{"formula": "NaSrP", "sg": "No. 216", "xc": "HSE06", "calculated smallest direct gap [eV]": 2.50}
{"formula": "Nb3S2", "sg": "No. 139", "xc": "r2SCAN+rVV10", "magnetic moment per atom [μ_B/atom]": 0.0}
{"formula": "Ca2RhIrO6", "sg": "No. 12", "xc": "r2SCAN+DMFT at 600 K", "magnetic-ion character at the poorer band edge in DMFT, set to 0 if gapless or if a wide band determines the gap [%]": 0.00}
{"formula": "Cs3Sb2Br9", "sg": "P-3m1", "xc": "r2SCAN+rVV10", "volume per atom [Å³/atom]": 37, "experimental value": "volume 37.80 Å³/atom (diffraction)"}